DFT results

trirhenium nonaiodide [#11] by r²SCAN+rVV10 → volume 36.6 Å³/atom [experiment: volume 35.92 Å³/atom (diffraction)]
antifluorite-type dirubidium oxide by HSE06+D3 → volume 24.0 Å³/atom [experiment: volume 25.52 Å³/atom (diffraction)]
Ba3AlHO4 [#62] by G₀W₀@r²SCAN → calculated band gap by G0W0 6.33 eV
V2WAu2C2 [#194] by DFT-r2SCAN (remark: the magnetic order is undecided) → magnetic moment 0.00 μB/atom
Mg8Zn3GaSe12 [#8] by DFT-r2SCAN (remark: or more) → hole mass in the heaviest direction 50 mₑ
BaAg2GeS4 [#121] by r²SCAN, harmonic → lowest optical phonon at Γ (negative if imaginary) by r2SCAN -12 cm⁻¹, highest phonon at Γ without the LO shift by r2SCAN 389 cm⁻¹, lowest phonon among the waves that double the cell (negative if imaginary) by r2SCAN 20 cm⁻¹, most imaginary phonon (negative, or 0 if there is none) by r2SCAN -12 cm⁻¹, top of the phonon spectrum by r2SCAN 409 cm⁻¹
Cu3Ga3Al2(NH3)2Se9 [C2] by rev-vdW-DF2 → density 4.35 g/cm³, energy above competing phases -14 meV/atom
Lu4Hf2C4O [P-3m1] by DFT-r2SCAN → volume 15.0 Å³/atom
NaAgAl2F8 [#11] by derived from HSE06, and from the study of self-trapping (r²SCAN, with the carrier's self-interaction removed), with any spin-orbit correction → calculated band gap, with any spin-orbit shift, less the depth of the self-trapped hole's level 1.64 eV
NaBiHf2O6 [R3], (11-23) surface by DFT-r2SCAN → surface energy 1.22 J/m2
MgSc2Te4 [#62] by r²SCAN+rVV10 → bulk modulus 47 GPa
Ti3BO(011) slab [#62] by DFT-r2SCAN → surface energy 2.51 J/m2
Li2Mg3Ti5O3N5F2(001) slab [#123] by DFT-r2SCAN (remark: on the MgO side of (001), next to Mg) → barrier to splitting gaseous H2 in r2SCAN 2.18 eV, transition-state energy for splitting H2 in r2SCAN 2.18 eV, energy of H2's fragments side by side in r2SCAN 1.99 eV
W32Mo2N35 [#65] by DFT-r2SCAN → density 13.74 g/cm³, energy above competing phases 35 meV/atom, cohesive energy 6.74 eV/atom, states at Fermi level 0.26 per eV per atom
AgAuTeS3 [#11] by DFT-r2SCAN → formation energy -0.08 eV/atom
ScNbSi2 [P21/m] by DFT-r2SCAN → bulk modulus 148 GPa